Computed values

HfNbMo2C4 (Cmmm) | GGA-PBEsol | bulk modulus: 319 GPa
MgSnSb2 (I-42d) | r²SCAN | elastic Debye temperature: 204.5 K
Cu, -1% uniaxial strain along [001] | r²SCAN | resistivity from phonons at 300 K (in the basal plane): 1.674 μΩ cm | resistivity from phonons at 300 K (along c): 1.683 μΩ cm | electron-phonon coupling constant λ: 0.126 | electrons' mean free path at 300 K: 40.69 nm; vs observed: unstrained Cu (Fm-3m): resistivity = 1.72 μΩ cm (OFHC copper), electron–phonon coupling constant = 0.13 (average over Fermi surface); unstrained Cu (cubic, Fm-3m): resistivity = 1.68 μΩ cm (293 K)
monoclinic ZrS3 (P21/m, No. 11), +0.75% uniaxial strain along [100] | r²SCAN+rVV10 | energy relative to the unstrained cell: 0.339 meV/atom | uniaxial stress, positive in tension: 0.756 GPa
orthorhombic ordered Sb1.5P0.5As2Ga (Imm2, No. 44) | r²SCAN+SOC | volume: 27.3 Å³ per atom
tetragonal Nb2Pd (I4/mcm, No. 140), on the lattice of Nb2Ni | GGA-PBEsol | density of states within about 0.2 eV of the Fermi level: 1.008 states/eV per atom
monoclinic Pt2CoNi (C2/m, No. 12) | SevenNet-l3i5 (machine-learned potential) | shear modulus (Hill average): 73.62 GPa | Young's modulus (Hill average): 200.5 GPa | Poisson's ratio (Hill average): 0.362 | longitudinal speed of sound in a polycrystal: 4.683 km/s | transverse speed of sound in a polycrystal: 2.178 km/s | elastic Debye temperature: 306.0 K
GdIr3Pt2 (P6/mmm) | MACE-MPA-0 (machine-learned potential) | volume: 17.9 Å³ per atom
Zr2Cu2Ag2InAl (P-4m2), on the lattice of Zr2Pd2Ag2InAl | r²SCAN | resistivity from phonons at 300 K (in the basal plane): 27.02 μΩ cm | resistivity from phonons at 300 K (along c): 26.45 μΩ cm | electron-phonon coupling constant λ: 0.460 | electrons' mean free path at 300 K: 5.574 nm
trigonal In3Ga3Sb5As (P3m1, No. 156) | PET-OMat-S (machine-learned potential) (remark: without LO-TO splitting) | highest zone-center phonon: 207 cm⁻¹
BaLa2O4 (Fd-3m) | r²SCAN | electron effective mass: 0.52 electron masses
tetragonal TaW2Ru2 (I4/mmm, No. 139) | MACE-MPA-0 (machine-learned potential) | bulk modulus: 257 GPa
trigonal Ta2Nb2CN (P3m1, No. 156) | BEEF-vdW | volume: 13.9 Å³ per atom
rhombohedral CaIn2As2 (R-3m, No. 166) | r²SCAN0 | calculated smallest direct gap: 1.141 eV
hexagonal HfGa2 (P6/mmm, No. 191) | r²SCAN | volume: 17.2 Å³ per atom; vs observed: HfGa2 (I41/amd): volume = 17.36 Å³/atom (diffraction)
monoclinic ordered SiS0.5Te1.5 (Cm, No. 8) | r²SCAN+rVV10 | hole mass (harmonic mean over directions): 1.285 m_e
rhombohedral Au3SbSeTe3 (R3m, No. 160) | DFT-LDA | density of states within about 0.2 eV of the Fermi level: 0.572 states/eV per atom
tetragonal Nb2MoRu (P4/mmm, No. 123) | PET-OMAD-S (machine-learned potential) | volume: 15.9 Å³ per atom
triclinic KVOBr3Cl (P1, No. 1), +1.5% biaxial strain in the (001) plane, other dimensions held | r²SCAN | mean distance to the nearest neighbour: 2.282 Å | shortest distance from Br to its first shell of neighbours: 2.429 Å | longest distance from Br to its first shell of neighbours: 2.458 Å
trigonal LiInTe2 (P-3m1, No. 164), -1.5% uniaxial strain along [11-20] | GGA-PBEsol (remark: without LO-TO splitting) | highest zone-center phonon: 251 cm⁻¹
MgZnPb2As4 (I-4), on the lattice of MgZnSn2As4 | r²SCAN (remark: without LO-TO splitting) | highest zone-center phonon: 328 cm⁻¹
trigonal ZrSn2S3Se3 (P3m1, No. 156) | rVV10 | lowest optical phonon at the zone centre (negative if imaginary): 21.62 cm⁻¹
orthorhombic TiInSn (Cmcm, No. 63) | GGA-PBEsol | lowest optical phonon at the zone centre (negative if imaginary): 63.88 cm⁻¹
hexagonal SrHOBr (P63mc, No. 186) | MS2 | hole mass (harmonic mean over directions): 1.404 m_e